Simulation summary

Compound; Symmetry; Case; Method; Remark; Net moment [μB/atom]; experiment
Sc6AlFeO2; Fm-3m; -; PBEsol+SOC; -; 0.22; -
Cu2 Mn1 Pt1; I4/mmm; -; WC; -; 1.03; -
Se4 Te2 Ti2 V1; C2/m; -; r²SCAN+rVV10; -; 0.17; -
ordered EuCuSi0.5Ge0.5; P-6m2; -; r2SCAN; -; 2.21; -
Al2 Mn1; P4/mmm; -; r2SCAN; -; 0.62; -
TaTi2N3; P63mc; on the lattice of TaW2N3; HSE06; -; 0.20; -
FeSi-type chromium monogermanide; -; -; PBEsol+SOC; -; 0.37; -
Ga1 Ni2 Pd1; P4/mmm; -0.8% equibiaxial strain in (110); AM05; -; 0.17; -
Cr1 H5 K1 Rb1; Pmmm; -; LDA; not the ground state; 0.38; -
Ni1 Pd1 Pt2; P4/mmm; -; r²SCAN+rVV10; -; 0.50; -
TaCrSiC3; P3m1; -; LDA; -; 0.27; -
Co2 Cr1 Ni2; C2/m; -; mBEEF; -; 1.44; -
CaMnAs; P4/nmm; -; HSE06+D3(BJ); -; 1.33; -
In1 Rh1 Sc4; P4/mmm; -; PBEsol; -; 0.27; -
Dy1 Ru1 Si3; I4mm; -; PBEsol; -; 0.95; -
Ba1 Ge1 Mn1; P4/nmm; -3% (100) biaxial strain, out-of-plane dimension fixed; LDA; -; 1.02; -
Ba2ScFeO6; Fm-3m; -; AM05; not the ground state; 0.30; -
Cr1 Na1 S4 Ti1; Cm; P = 2.5 GPa; PBEsol; -; 0.43; -
L10 iron platinum; P4/mmm; lattice fixed to that of RuPt; r²SCAN+rVV10; -; 1.76; unstrained FePt (P4/mmm): net moment = 1.7 μB/atom
Ni3V2O8 (nickel orthovanadate); P-1; -; PBEsol; -; 0.31; -
CoO (cobalt monoxide); R3m; -; HSE06; -; 0.00; -
MnTe; Cmc21; +2.4% biaxial strain in the (100) plane, other dimensions held; PBEsol; -; 0.00; -
FeAu2Cu; P4/mmm; -; HSE06; -; 0.83; -
ordered GdP0.75Sb0.25; Cmmm; -; r2SCAN; -; 3.50; -
TiV2MoSe6; R3; -; PBEsol+SOC; doubtful; 0.22; -
barium monoferrite (BaFe2S4); -; -; LDA+U; -; 0.00; -
C1 Gd3 Sc1; Pm-3m; -; TM; -; 4.67; -
Au2 Co1 Cu1 Sn2; Immm; -1.5% [100] uniaxial strain; AM05; not the ground state; 0.13; -
In1 Ni3; Pm-3m; +2% strain along [110], no Poisson relaxation; r²SCAN+rVV10; -; 0.24; -
CuFeSe2; P-4m2; on the lattice of MnFeSe2; LDA+SOC; -; 0.64; -
Co4 Mn3 Zn1; R-3m; -; HSE06; -; 2.38; -
Cu3 Mn1; R-3m; -; HSE06; not the ground state; 1.13; -